Computed values

tetragonal VTiCN (P4/mmm)
functional: GFN1-xTB (tight binding)
cell volume per atom: 8.8 A^3/atom

hcp Nb (P63/mmc)
functional: DFT (r2SCAN)
cell volume per atom: 18.5 A^3/atom
experiment: Nb (Im-3m): volume 18.07 Å³/atom (diffraction)

monoclinic Si4CGe3 (Pm), +2.4% uniaxial strain along [001]
functional: GFN1-xTB (tight binding)
cell volume per atom: 20.4 A^3/atom

trigonal AlBP2 (P3m1), +1% biaxial strain in the (0001) plane
functional: DFT (PBEsol)
cell volume per atom: 16.0 A^3/atom

rhombohedral Sn2NaAs2 (R-3m), +2.4% uniaxial strain along [1-100]
functional: PET-OMAD-S (machine-learned potential)
cell volume per atom: 25.8 A^3/atom
experiment: unstrained Sn2NaAs2 (R-3m): volume 25.55 Å³/atom (diffraction)

Ba2ScTaO6 (Amm2), +0.5% uniaxial strain along [010]
functional: PET-MAD-S 1.6 (machine-learned potential)
cell volume per atom: 14.1 A^3/atom

trigonal W3NbSe4Te4 (P3m1)
functional: rVV10
cell volume per atom: 24.3 A^3/atom

cubic ordered Al0.75In0.25As (P-43m), +1% uniaxial strain along [110]
functional: PBE+D3
cell volume per atom: 24.5 A^3/atom

rhombohedral NiRuGe4 (R-3m)
functional: DFT (PBEsol)
cell volume per atom: 15.9 A^3/atom

layered perovskite MoSr2O4 (I4/mmm), at 4 GPa
functional: LAK
cell volume per atom: 14.1 A^3/atom

OsIrSe4 (P2/m), at 2 GPa
functional: rVV10
cell volume per atom: 20.6 A^3/atom

In2Al5 (C2/m), -0.5% biaxial strain in the (100) plane
functional: DFT (LDA)
cell volume per atom: 18.7 A^3/atom

tetragonal ZnPbSiSe4 (I-4)
functional: DFT (PBEsol)
cell volume per atom: 28.2 A^3/atom

orthorhombic ordered Ge0.25Si0.75 (Fmm2), -0.5% uniaxial strain along [001]
functional: GFN1-xTB (tight binding)
cell volume per atom: 23.7 A^3/atom

cubic SnCoAu2 (Fm-3m)
functional: rSCAN
cell volume per atom: 17.6 A^3/atom

hexagonal WZrN2 (P-6m2)
functional: DFT (PBE)
cell volume per atom: 11.0 A^3/atom